Compound; Space group; System; Functional; Remark; Result; experiment
ordered YCo2Si0.5Ge0.5; C2/m; m/n superlattice, m = 2, n = 2; DFT-PBEsol; -; enthalpy of formation -0.58 eV atom⁻¹; -
ScTiRuCo; P4mm; -; AM05; doubtful: it includes the strain energy of another functional's geometry; enthalpy of formation -0.49 eV atom⁻¹; -
Cu3FeS4; P-43m; -; DFT (LDA); -; "near-Fermi-level density of states (DOS, window half-width ≈ 0.4 eV) 0.523 states/eV per atom; near-EF spin polarization 46.12 %; maximum site-projected spin moment 2.253 μ_B; magneto-crystalline anisotropy energy per atom (positive values indicate an easy axis) 0.000 meV per atom; MCA energy density (+ easy axis, − easy plane) 0.000 MJ/m³; orbital moment of the most magnetic element 0.002 μ_B"; -
Ti2MoRu4Ag; P4/mmm; -; MS-PBEl; -; near-Fermi-level density of states (DOS, window half-width ≈ 0.4 eV) 0.636 states/eV per atom; -
Cu5Al; P-62m; -; DFT-PBEsol; -; near-Fermi-level density of states (DOS, window half-width ≈ 0.4 eV) 0.287 states/eV per atom; -
W4BC; Pca21; 2 + 2 superlattice; PET-MAD-S 1.6 (machine-learned potential); -; enthalpy of formation -0.08 eV atom⁻¹; -
ZnSiSbAs; Pc; 2 + 2 superlattice; DFT-r2SCAN; -; V/N 24.4 Å³/atom; -
LiSePS; Pm; -; DFT (LDA); doubtful; "reflectance at 589 nm 47.69 %; extinction coefficient κ (λ = 589 nm) 2.579"; -
Pt2Cu3Ag3; R-3m; m/n superlattice, m = 2, n = 2; EAM (force field); -; V/N 14.2 Å³/atom; -
ordered Mo0.5W0.5Cr2; Pmma; m/n superlattice, m = 2, n = 2; DFT-r2SCAN; -; "ρ 10.51 g/cm3; nearest-neighbor distance averaged over all atoms 2.523 angstrom; unit cell dimension a 4.776 angstrom; b 4.776 angstrom; c 6.756 angstrom; mean bond length at the W site for 16-fold coordination 2.832 angstrom"; -
TaNbCr3Co; P2/m; m/n superlattice, m = 1, n = 1; MACE-MPA-0 (machine-learned potential); -; bulk elastic modulus 198 GPa; -
TaNb2SiGe; Pmc21; 4 + 4 superlattice; PET-MAD-S 1.6 (machine-learned potential); -; V/N 16.2 Å³/atom; -
Zr4IrCu; P4/mmm; -; DFT-r2SCAN; -; "ρ 8.817 g/cm3; nearest-neighbor distance averaged over all atoms 2.859 angstrom; unit cell dimension a 3.277 angstrom; c 10.88 angstrom; mean bond length at the Zr site for 14-fold coordination 3.154 angstrom"; -
Ti2Mo2GeSi; P4mm; -; vdW-DF3-opt2; -; near-Fermi-level density of states (DOS, window half-width ≈ 0.4 eV) 0.882 states/eV per atom; -
Hf3Zr3MnInBi; P-6; m/n superlattice, m = 1, n = 1; DFT-HSE06; -; near-Fermi-level density of states (DOS, window half-width ≈ 0.4 eV) 0.687 states/eV per atom; -
AuAlS2; P3m1; -; DFT-PBEsol; -; electron effective mass 0.31 m_e; -
Co4Ag2AlSn; P4/mmm; 2 + 2 superlattice; DFT-r2SCAN; doubtful: it relaxed to a cell whose proportions differ from the given one's by over 8%; V/N 13.9 Å³/atom; -
InSb2Se; -; nanosheet; r2SCAN+D3(BJ); -; near-Fermi-level density of states (DOS, window half-width ≈ 0.2 eV) 0.581 states/eV per atom; -
ordered TaMo1.5W1.5; Pmmm; m/n superlattice, m = 1, n = 1; DFT-PBEsol; -; θD from the mean sound velocity 371.5 K; -
LaAuIn3; I4mm; -; DFT-HSE06; -; calculated bandgap 0.00 eV; -
ordered PtPdSi0.5Ge0.5; P4/nmm; m/n superlattice, m = 2, n = 2; DFT-PBEsol; -; V/N 15.2 Å³/atom; -
Rb2CuAuC4; P4/mmm; m/n superlattice, m = 3, n = 3; DFT-r2SCAN; -; enthalpy of formation 0.12 eV atom⁻¹; -
VW3; Immm; -; AM05; doubtful: it includes the strain energy of another functional's geometry; enthalpy of formation -0.07 eV atom⁻¹; -
TaMoVCrC2; Pm; m/n superlattice, m = 1, n = 1; DFT-HSE06; -; enthalpy of formation -0.18 eV atom⁻¹; -
GaInSeS; P3m1; -; r2SCAN+D3(BJ); -; V/N 25.4 Å³/atom; -
NbMoRu2Co2; P-3m1; m/n superlattice, m = 2, n = 2; DFT-r2SCAN; -; V/N 13.3 Å³/atom; -
Cr3Si-type Mo3Pt; -; -; DFT-r2SCAN; -; V/N 15.5 Å³/atom; volume 15.50 Å³/atom (diffraction)
ordered SrSbO2Br0.5Cl0.5; Pm; m/n superlattice, m = 1, n = 1; DFT-HSE06; -; "ρ 4.485 g/cm3; nearest-neighbor distance averaged over all atoms 2.290 angstrom; unit cell dimension a 7.072 angstrom; b 4.170 angstrom; c 7.730 angstrom; conventional unit-cell parameter β 103.7 degrees"; -
Cu3Ni3C2; R-3; m/n superlattice, m = 2, n = 2; PET-OMat-S (machine-learned potential); -; V/N 10.4 Å³/atom; -
YLuNi4Sb2; P-3m1; 2 + 2 superlattice; PBEsol+DMFT; -; calculated bandgap 0.00 eV; -
ordered TaMo0.5W0.5N; P21/m; m/n superlattice, m = 2, n = 2; mBEEF; -; near-Fermi-level density of states (DOS, window half-width ≈ 0.4 eV) 0.262 states/eV per atom; -
ordered Ta0.5Nb0.5As0.5P0.5; Cm; m/n superlattice, m = 1, n = 1; DFT-r2SCAN; -; enthalpy of formation -0.88 eV atom⁻¹; -